Simulation summary

formula, space group, system, experiment, method, result
rhombohedral Mg3CdTeS3, "R3m, #160", uniaxially strained by -1% along [11-20], -, PBEsol, ΔE vs. the undeformed cell 0.363 meV per atom; stress along the uniaxial loading direction (positive for tension) -0.459 GPa
fcc copper, -, uniaxially strained by -1% along [110], unstrained Cu (Fm-3m): volume 11.50 Å³/atom (diffraction), PBEsol, volume per atom 11.3 A^3/atom